Calculated properties

At the SCAN level, cubic Laves phase ScIr2 shows a lattice constant a of 7.302 Å. Experimentally, ScIr2 (Fd-3m) has a = 7.348 Å (C15). At the DFT-HSE06 level, tetragonal YPO4 shows a calculated least direct gap of 8.04 eV. Experimentally, YPO4 (I41/amd) has an optical gap of 8.55 eV (powder, 7 K, exciton peak in VUV luminescence excitation spectrum). At the HISS level, CuP2 [P21/c] (on the r2SCAN structure) shows a calculated least direct gap of 1.91 eV. According to PBE0, Tl6SI4 [P4/mnc] has a volume of 40.4 Å³ per atom. As measured, it has a volume of 36.69 Å³/atom (293 K, diffraction).